{"compound": "Mn₂Ge(001)", "space_group": "I4/mmm", "system": "slab thickness = 18.4 Å", "method": "LDA", "work function Φ [eV]": 4.55}
{"compound": "W₅V₄(010)", "space_group": "C2/m", "system": "slab thickness = 6.5 Å", "method": "r²SCAN+SOC", "work function Φ [eV]": 4.90}
{"compound": "WTe₂", "system": "bismuth on the tellurium site (Bi_Te) in a sheet, sublattice concentration 1/24", "method": "LDA", "work function Φ [eV]": 5.06}
{"compound": "Zn₃LaSi(100)", "space_group": "I4mm", "system": "slab thickness = 4.2 Å", "method": "vdW-DF2", "work function Φ [eV]": 3.23}
{"compound": "4H(a)-TaSe₂", "system": "2D sheet, 1-layer", "method": "LDA", "work function Φ [eV]": 5.82, "measured": "TaSe2 (P63/mmc): work function = 5.5 eV (film, 4 layers, in-situ ultraviolet photoemission)"}
{"compound": "RuTi₂(001)", "space_group": "Cmcm", "system": "slab thickness = 11.0 Å", "method": "r²SCAN+SOC", "work function Φ [eV]": 4.52}
{"compound": "Hf3Ti3Ge2Si", "space_group": "P-62m", "system": "(10-10) surface, 6.0 Å film", "method": "optB86b-vdW", "work function Φ [eV]": 4.01}
{"compound": "Ba3Ga2", "system": "(110) film, about 12 Å thick", "method": "HSE06", "work function Φ [eV]": 2.26}
{"compound": "TaPd", "space_group": "P4/nmm", "system": "(110) surface, 11.6 Å film", "method": "LDA", "work function Φ [eV]": 4.87}
{"compound": "Al₄Mg₂Sr₃(110)", "space_group": "C2/m", "system": "slab thickness = 8.8 Å", "method": "BEEF-vdW", "work function Φ [eV]": 3.23}
{"compound": "Al₂Ga₂Mn₃(100)", "space_group": "C2/m", "system": "slab thickness = 12.1 Å", "method": "HSE06", "work function Φ [eV]": 4.51}
{"compound": "ScTe₃", "system": "2D sheet", "method": "r²SCAN+SOC", "work function Φ [eV]": 4.67}
{"compound": "Sn₂Ni₃Sb(100)", "space_group": "Cmcm", "system": "slab thickness = 11.8 Å", "method": "HSE06", "work function Φ [eV]": 4.57}
{"compound": "MnSrGe(100)", "space_group": "P4/nmm", "system": "slab thickness = 6.0 Å", "method": "PBEsol", "work function Φ [eV]": 2.89}
{"compound": "NiRhMg₄(110)", "space_group": "P4/mmm", "system": "slab thickness = 6.6 Å", "method": "HSEsol", "work function Φ [eV]": 3.88}
{"compound": "Au₅Ta", "system": "film, in (101̄0) orientation,, ~13 Å slab cut parallel to {11-20} of the hexagonal parent structure, with Cu occupying the outermost Au sites", "method": "PBEsol", "work function Φ [eV]": 4.93}